Task: estimate the GGA-PBEsol result for the cubic ZrN (001) surface (13.8 Å thick).
Answer: E_vac − EF 2.21 eV
Measurements on ZrN (Fm-3m) find a work function of 3.9 eV.

Q: What does AM05 give for the fcc Ir (001) surface (Fm-3m) (9.7 Å thick)?
A: The E_vac − EF is 5.56 eV.
In experiments on it, the work function is 5.67 eV (fcc, single crystal, (001) face).

Task: estimate the LDA result for a (001) slab of MoGe2 (thickness ≈ 12 Å).
Answer: E_vac − EF 4.67 eV

Q: What does GGA-PBEsol give for the TaN (10-11) surface (P-62m) (4.9 Å thick)?
A: The E_vac − EF is 4.02 eV.
Measurements on TaN (phase not stated) find a work function of 4.3 eV (film, approximate, gate metal).

Task: estimate the GGA-PBE result for the ordered Hf0.5Ti1.5N (010) surface (Amm2) (10.4 Å thick).
Answer: E_vac − EF 3.34 eV

Q: What does r²SCAN give for the CoNi4 (001) surface (C2/m) (5.2 Å thick)?
A: The E_vac − EF is 4.56 eV.

Q: What does GGA-PBE give for the ordered Hf0.5Zr0.5Si (100) surface (P2_1/m) (5.3 Å thick)?
A: The E_vac − EF is 3.72 eV.

Task: estimate the BLYP result for the PdNi5Al6 (001) surface (C2/m) (18.4 Å thick).
Answer: E_vac − EF 4.08 eV

Q: What does RPBE give for a (110) slab of LiRuGa2 (around 11 angstroms thick, outermost gallium swapped out for germanium)?
A: The E_vac − EF is 3.96 eV.

Q: What does LDA give for the La3Sc (0001) surface (P6_3/mmc) (8.5 Å thick)?
A: The E_vac − EF is 3.40 eV.

Q: What does r2SCAN+rVV10 give for a (100) slab of Co4Pd3 (~10 Å thick ({211} of the parent cubic lattice))?
A: The E_vac − EF is 4.61 eV.

Q: What does GGA-PBE give for the fluorite-type LuH2 (111) surface (14.5 Å thick)?
A: The E_vac − EF is 2.98 eV.

Q: What does WC give for the SrCaNi4As4 (010) surface (C2/m) (8.2 Å thick)?
A: The E_vac − EF is 3.70 eV.

Q: What does r²SCAN give for the (11-20) surface of AlBAs2 (R3m) (5.6 Å film)?
A: The E_vac − EF is 5.21 eV.

Task: estimate the GGA-PBE result for the Ge3C (11-20) surface (R3m) (7.1 Å thick).
Answer: E_vac − EF 4.17 eV

Q: What does GGA-PBEsol give for neutral Zr on the Pb site in a sheet of PbZrS2F2 (24-atom host supercell) (remark: doubtful)?
A: The E_vac − EF is 5.01 eV.

Task: estimate the GGA-PBEsol result for a (110) slab of SrCaPBr (approximately 9 Å thick, indexed in the ordered unit cell, with Zn on the outermost Ca sites).
Answer: E_vac − EF 4.08 eV

Task: estimate the GGA-PBEsol result for the MnFeNi2 (100) surface (I-4m2) (5.2 Å thick) (remark: not the ground state).
Answer: E_vac − EF 4.72 eV

Q: What does r2SCAN+rVV10 give for a (0001) slab of LaAl3 (thickness ≈ 9 Å)?
A: The E_vac − EF is 3.28 eV.

Task: estimate the GGA-PBE result for the SiC (10-10) surface (P6_3/mmc) (9.9 Å thick).
Answer: E_vac − EF 5.96 eV
When SiC (phase not stated) is measured, the work function is 3.5 eV (apparent (Richardson) work function, thermionic emission).

Q: What does GGA-PBEsol give for the (0001) surface of HfZr3 (P63/mmc) (7.6 Å film)?
A: The E_vac − EF is 4.37 eV.

Q: What does GGA-PBE give for the delafossite PdCoO2 (11-20) surface (8.6 Å thick)?
A: The E_vac − EF is 4.69 eV.
In the lab, PdCoO2 (R-3m) shows a work function of 7.8 eV (single crystal, (0001) face, scanning tunnelling microscopy).

Q: What does GGA-PBE give for an ultrathin sheet of FeS?
A: The E_vac − EF is 4.84 eV.

Task: estimate the AM05 result for a (001) slab of Zr2N2O (approximately 8 Å thick, indexed in the ordered unit cell, with Se on the outermost O sites).
Answer: E_vac − EF 4.43 eV